Computed values

HfTiN2 (hafnium titanium nitride) (P4/mmm) (+0.5% equibiaxial strain in (100)) was studied in PET-OMat-S (machine-learned potential), where its total energy per atom referenced to zero strain equals 0.830 meV per atom and its half-trace of the in-plane stress tensor (compression negative) equals 2.435 GPa.

Within EAM (force field), CoAgCuAl intermetallic (I-4m2) is found to have a B0 of 128 GPa.

ScAl intermetallic (Fd-3m) was studied in WC, where its ⟨vF⟩ equals 2.894 10⁵ m/s.

ZrNbN2 (R-3m) was studied in PET-MAD-S 1.6 (machine-learned potential), where its mean atomic volume equals 11.5 Å^3/atom.

Within PBEsol, MnFe2 intermetallic (C2/m) (-0.8% equibiaxial strain in (010)) is found to have a near-Fermi-level density of states (DOS, window half-width ≈ 0.4 eV) of 1.175 states/eV per atom, a maximum spin magnetic moment on a single atom of 1.389 μB, a total energy per atom referenced to zero strain of 1.439 meV per atom and a half-trace of the in-plane stress tensor (compression negative) of -2.679 GPa.

ZnSeCl (P21/m) (using the ZnSCl cell parameters) was studied in r²SCAN+D3(BJ), where its mean nearest-neighbour distance equals 2.395 Å and its avg. NN distance at the Se site (4 neighbors) equals 2.419 Å.

Within r2SCAN, Si2C (disilicon carbide) (P3m1) (at 6 GPa) is found to have a near-Fermi-level density of states (DOS, window half-width ≈ 0.4 eV) of 0.140 states/eV per atom.

Within PBE, Ti2CoCu intermetallic (P4/mmm) is found to have a near-Fermi-level density of states (DOS, window half-width ≈ 0.2 eV) of 1.214 states/eV per atom, a ⟨vF⟩ of 2.346 10⁵ m/s and a spin polarization P close to the Fermi level of 6.24 %.

Within PBEsol, MgAg2Cd (Fm-3m) is found to have a near-Fermi-level density of states (DOS, window half-width ≈ 0.2 eV) of 0.273 states/eV per atom and a ⟨vF⟩ of 13.53 10⁵ m/s.

Within PBEsol, Ba2TiNbO6 (barium titanium niobium oxide) (P4/mmm) (using the Ba2HfNbO6 cell parameters) is found to have a mean nearest-neighbour distance of 2.214 Å and an avg. NN distance at the Ti site (6 neighbors) of 2.068 Å.

Within PBEsol, chalcopyrite AgGaSe2 (I-42d) (+1.6% uniaxial strain along [100], other dimensions held) is found to have a total energy per atom referenced to zero strain of 1.375 meV per atom and a longitudinal stress in uniaxial tension (+) or compression (−) of 1.253 GPa.

Within PBE+D3(BJ), HfSSe (P-3m1) (ordered, space group P-3m1, 12% unlike pairs) is found to have an E_f of -1.51 eV atom⁻¹.

Within MACE-MPA-0 (machine-learned potential), MnCuCd2 intermetallic (P4/mmm) (-1.2% equibiaxial strain in (001)) is found to have a mean atomic volume of 17.1 Å^3/atom.

A 2D sheet of WTe2 (tungsten ditelluride) (in-plane εxx = εyy = +1%) was studied in r2SCAN, where its total energy per atom referenced to zero strain equals 2.476 meV per atom and its mean in-plane 2D stress (positive = tensile) equals 1.093 N/m.

Within PBE+D3(BJ), Cd3Ga2SnO8 (Cm) (+2% biaxial strain in the (100) plane) is found to have an effective mass of electrons of 0.12 m0.

YNaAsBr (P4/mmm) (-1% equibiaxial strain in (001)) was studied in optB88-vdW (remark: without LO-TO splitting), where its ω_max(Γ) equals 203 cm-1.

SrSnO2 (strontium tin oxide) (P4mm) was studied in LDA (remark: doubtful: it relaxed to a cell whose proportions differ from the given one's by over 8%), where its effective mass of electrons equals 0.24 m0.

Mn2RbAsSe (I-4m2) was studied in PBEsol (remark: not the ground state), where its E_f equals 0.01 eV atom⁻¹.

Within PBEsol, Ni2GeSi (Pmc21) (+1.2% biaxial strain in the (001) plane) (remark: doubtful) is found to have a total energy per atom referenced to zero strain of 2.678 meV per atom.

SnGe3O8 (P2) (+1% uniaxial deformation along [001]) was studied in PBEsol, where its distance from O to its farthest first-shell neighbor equals 2.096 Å and its mean ε_trans equals -0.303 %.

Within PBE, ZnNi2O4 (Fd-3m) is found to have a net magnetic moment μ of 0.29 μB per atom.

Sc2InAlN4 (scandium indium aluminum nitride) (Pmmm) (-1.5% equibiaxial strain in (001)) was studied in r²SCAN0, where its calculated direct band gap equals 2.977 eV.

Within r2SCAN, HfGe2 (Cmcm) (+0.5% biaxial strain in the (001) plane) is found to have a unit-cell parameter a of 3.804 Å, a b lattice parameter of 15.07 Å, a lattice parameter c of 3.733 Å, a theoretical density of 10.05 g/cm^3, a mean nearest-neighbour distance of 2.669 Å and a shortest Ge–neighbor distance in the first coordination shell of 2.582 Å. Measurements on HfGe2 (Cmcm) find a = 3.815, b = 15.004, c = 3.78 Å (diffraction, on the paper's own axes).

MoO3 (molybdenum trioxide) (Pm-3m) was studied in PBE, where its theoretical density equals 4.304 g/cm^3, its unit-cell parameter a equals 3.815 Å and its avg. NN distance at the Mo site (6 neighbors) equals 1.908 Å. In the lab, MoO3 (orthorhombic, Pnma) shows a density of 4.69 g/cm³.